DFT results

Ba6SbB3S12 (P21/c) / BEEF-vdW / unit-cell parameter a 13.119 Å / lattice parameter b 21.360 Å / cell length c 8.612 Å / lattice angle β 102.15 degrees
Heusler Fe2MnSi / PBEsol / unit-cell parameter a 5.523 Å; vs expt.: a = 5.59 Å (diffraction)
LiF (Fm-3m) / HSE06 / static relative permittivity 10.1; vs expt.: static permittivity 8.9 (table mostly at 300 K)
FeB-type LaSi / vdW-DF2 / unit-cell parameter a 8.654 Å / lattice parameter b 4.110 Å / cell length c 6.208 Å; vs expt.: a = 8.38, b = 3.99, c = 6.02 Å (diffraction, on the paper's own axes)
CsCl-type PdIn / PBE / E_f -0.49 eV atom⁻¹; vs expt.: formation enthalpy -122.8 kJ/mol, or -0.6364 eV/atom (powder, 320 K, liquid-tin solution calorimetry)
Fe2As (P4/nmm) / revPBE+D3 / bulk modulus K 169 GPa; vs expt.: bulk modulus 168.6 GPa (high-pressure synchrotron X-ray diffraction)
schafarzikite (FeSb2O4) / B3LYP / m_spin(Fe) 3.45 Bohr magnetons; vs expt.: ordered moment 3.8 μB (for Fe, 4.2 K)
wurtzite CuH / AM05 / single-crystal elastic constant C33 168 GPa / single-crystal elastic constant C44 38.0 GPa / single-crystal elastic constant C66 32.8 GPa
monazite-(Nd) (NdPO4) / rev-vdW-DF2 / single-crystal elastic constant C33 200 GPa / single-crystal elastic constant C44 55.8 GPa / single-crystal elastic constant C66 52.3 GPa
Cu2MnIn (Fm-3m) / PET-OMat (a learned potential that was trained on PBE), at its own relaxed structure and not DFT's / average volume per atom 14.8 Å³ per atom; vs expt.: volume 15.02 Å³/atom (diffraction)
α-KHF2 / vdW-DF2 / E_f -2.39 eV atom⁻¹; vs expt.: formation enthalpy -221.72 kcal/mol (α, 298 K)
beta-K2SO4-type Tl2SeO4 / LDA (remark: it relaxed far from the starting structure) / average volume per atom 17.3 Å³ per atom; vs expt.: volume 18.91 Å³/atom (diffraction)
Mn5Si3-type Y5Si3 / PBE+D3 / average volume per atom 23.8 Å³ per atom
L21 Pd2TiSn / r2SCAN / average volume per atom 16.5 Å³ per atom
spinel CdFe2O4 (Fd-3m) / r2SCAN+rVV10 / unit-cell parameter a 8.685 Å; vs expt.: a = 8.69 Å (cF56)
Cr (Im-3m) / BLYP / m_spin(Cr) 1.17 Bohr magnetons; vs expt.: ordered moment 0.4 μB (bcc, for Cr, approximate value)
NaB15 (Imma) / optB86b-vdW / average volume per atom 7.9 Å³ per atom; vs expt.: volume 7.92 Å³/atom (diffraction)
RhGa3 (P42/mnm) / r2SCAN0 / E_f -0.61 eV atom⁻¹; vs expt.: formation enthalpy -179.6 kJ/mol (powder, high-temperature direct synthesis calorimetry)
BaMn2P2 (I4/mmm) / BEEF-vdW / m_spin(Mn) 3.27 Bohr magnetons; vs expt.: ordered moment 4.2 μB (ThCr2Si2-type tetragonal, powder, for Mn, neutron diffraction)
xenotime HoPO4 / HSE06+D3 (remark: the highest polar mode's) / zone-centre transverse optical phonon frequency 1094 cm^-1
YbCd6 (I23) / r2SCANh / E_f -0.23 eV atom⁻¹
cubic InAs (F-43m) / MS2 (remark: without LO-TO splitting) / highest-frequency Γ mode without LO–TO splitting 209 cm^-1; vs expt.: highest zone-centre phonon 217 cm⁻¹ (at room temperature, by Raman scattering)
beta-RuP4 (P-1) / BEEF-vdW / calculated Eg (direct) 1.31 eV; vs expt.: band gap 0.64 eV (h, triclinic, powder, 400 to 550 K, thermal gap, twice the resistivity activation energy, resistivity vs temperature)
zircon-type CeVO4 / B3LYP / single-crystal elastic constant C33 289 GPa / single-crystal elastic constant C44 39.7 GPa / single-crystal elastic constant C66 10.5 GPa
face-centered cubic Pb / B3LYP / modulus of elasticity in shear (isotropic) 9.49 GPa / aggregate Young's modulus 26.3 GPa / Poisson coefficient ν in the isotropic approximation 0.385 / single-crystal elastic constant C11 47.6 GPa / single-crystal elastic constant C12 33.4 GPa / single-crystal elastic constant C13 33.4 GPa; vs expt.: shear modulus 5.5 GPa (typical value), Young's modulus 16 GPa, Poisson's ratio 0.44 (fcc, 298 K), C11 49.53 GPa (single crystal, 300 K), C12 42.3 GPa (at room temperature, on a single crystal)
WB4 (P63/mmc) / SCAN / average volume per atom 8.2 Å³ per atom
L21 Pd2ZrIn / rVV10 / unit-cell parameter a 6.672 Å; vs expt.: a = 6.553 Å (polycrystal, powder X-ray diffraction)
Sr(NO3)2 (Pa-3) / RPBE / unit-cell parameter a 8.173 Å; vs expt.: a = 7.826 Å (cubic)
wurtzite CdS (P63mc) / revPBE / ω_max(Γ) with LO-TO splitting 272 cm^-1; vs expt.: zone-centre LO phonon 305 cm⁻¹
Heusler Co2FeGe (Fm-3m) / revPBE / average volume per atom 12.1 Å³ per atom
phenakite (Be2SiO4) / HSEsol / static relative permittivity 5.8; vs expt.: static permittivity 6.21 (phenacite, single crystal, at 1 MHz, average over directions, two-terminal with edge corrections)
siderite (FeCO3) (R-3c) / PBE / bulk modulus K 107 GPa; vs expt.: bulk modulus 117 GPa